Compound  Space group  System  Theory  Remark  Result  expt.
hafnium disulfide  No. 137  -  DFT-PBE  -  volume 20 Å^3/atom  -
diplatinum silicide  No. 194  at 3 gigapascals  DFT-PBE  doubtful  lattice constant c 6.220 Å  -
zinc-blende tin carbide  -  -  PET-OMat-S (machine-learned potential)  -  Hill shear modulus 87.69 GPa; polycrystalline Young's modulus (Hill) 211.1 GPa; second-order elastic constant C11 198.8 GPa; second-order elastic constant C12 78.89 GPa; second-order elastic constant C44 113.2 GPa; polycrystalline Poisson's ratio ν (Hill average) 0.204  -
ScInN2  Pna21  -  GLLB-SC  -  electron effective mass 0.46 mₑ  -
SnO  -  sheet  DFT-PBEsol  -  VBM depth below vacuum 5.4 eV  -
manganese selenide  No. 194  under uniaxial strain of +1% in the [0001] direction, other dimensions fixed  DFT-r2SCAN  -  magnetic moment 0.0 μ_B/atom  -
beta-Si3N4  P63/m  +1.5% biaxial strain in the (0001) plane  HSE06@PBE  -  calculated E_gap 5.8 eV  unstrained Si3N4 (amorphous): band gap 5.0 eV (approximate value)
rock-salt RbBr  Fm-3m  -3% uniaxial strain along [001], other dimensions held  PBE+D3(BJ)  -  electron effective mass 0.37 mₑ  -
tungsten triselenide  No. 127  -  RPBE  doubtful: it includes the strain energy of another functional's geometry  formation enthalpy 0.0 eV per atom  -
Fe3PdN  Pm-3m  on the lattice of Fe3NiN  DFT-PBE  -  DOS within ~0.2 eV of EF 0.872 states/eV per atom; electron spin polarization in an energy window around EF -55.03 %; maximum local spin moment 2.482 μB; direction-averaged Drude plasma frequency 4.187 eV; mean ρ0 × λ over crystal directions 9.910 10⁻¹⁶ Ω m²  -
B₂NP  No. 156  -  DFT-PBE  -  bulk modulus K 214 GPa  -
PtNa₂O₃  No. 70  -2% biaxial strain parallel to (001)  WC  -  hole effective mass mh* harmonically averaged over directions 1.908 mₑ  -
orthorhombic magnesium germanium nitride  -  -  DFT-PBE  -  electron effective mass 0.24 mₑ  -
GaAl3O6  Cm  -  HSE06@PBE  -  calculated E_gap 5.4 eV  GaAl3O6 (alloy, R-3c): band gap 7.88 eV (film, XPS energy-loss onset)
Cu4TiS4  I-42m  -  DFT-PBEsol  -  calculated E_gap 1.4 eV  -
quartz-type germanium dioxide  -  -  DFT-r2SCAN  -  volume 14 Å^3/atom  volume 13.53 Å³/atom (diffraction)